As measured, Sn6SiO8 (P63mc) at ambient pressure has a volume of 18.77 Å³/atom (diffraction). MACE-MPA-0 (machine-learned potential) predicts that Sn$_6$SiO$_8$ in F$\bar{4}$3m, #216 (pressure: 5 GPa) has a volume per atom of 16.6 Å^3/atom.